Simulation summary

[PBEsol] KBiF6 in R-3: crystallographic density Dx = 4.625 g/cm3, ⟨dNN⟩ = 2.124 Å, lattice constant a = 7.655 Å, c-axis length = 7.683 Å, mean bond length between the Bi site and its 6 nearest neighbours = 2.015 Å
[HSE06] Zr4Pd5In in P4/mmm: volume per atom = 18.5 Å³ per atom
[M11] MnS6F2 in C2/m, -2.4% biaxial strain in the (010) plane: computed bandgap energy = 7.03 eV
[r2SCAN] PbFCl, atomically thin sheet: electron affinity χ = 3.64 eV
[r2SCAN+rVV10] Ta2Pt2Se5Te3 in P3m1: single-crystal elastic constant C33 = 29.53 GPa, single-crystal elastic constant C44 = 13.62 GPa, Poisson's ratio from the Hill-averaged bulk and shear moduli = 0.247
[r2SCAN] Pt7Cu in Fm-3m, -2% uniaxial strain along [111]: lattice constant a = 7.799 Å, crystallographic density Dx = 20.02 g/cm3, ⟨dNN⟩ = 2.732 Å, shortest Pt–X distance (X in the first shell) = 2.732 Å, longest Pt–neighbour distance in the first coordination sphere = 2.782 Å, average Poisson strain = 0.734 %; vs observed: unstrained Pt7Cu (Fm-3m): a = 7.789 Å (diffraction); unstrained Pt7Cu (kitagohaite, Ca7Ge type, Fm-3m): density = 19.958 g/cm³ (calculated from X-ray cell)
[r2SCAN] CaIrO3-type MnGeO3 (remark: not the ground state): net magnetic moment μ = 1.00 μ_B/atom
[SevenNet-0 (machine-learned potential)] Zr3HfSb2As2 in P-6m2: heat of formation = -0.91 eV per atom
[LDA+U] Ba2FeF6 in I4/mmm, no spin (remark: doubtful: it includes the strain energy of another functional's geometry): total energy with respect to the ferromagnetically initialised solution = 1732 meV per Fe atom
[SevenNet-l3i5 (machine-learned potential)] RuNi4Al5 in P4/mmm: lowest q = 0 optical phonon frequency ν_opt (minus sign if imaginary) = 65.03 cm-1
[HSE06] Ta4FeP in P4/mcc, +2.4% biaxial strain in the (001) plane: DOS near EF (about ±0.4 eV) = 0.551 states/eV per atom
[r2SCAN+D3(BJ)] Ti2Sn3S6Se4 in P3m1: volume per atom = 22.7 Å³ per atom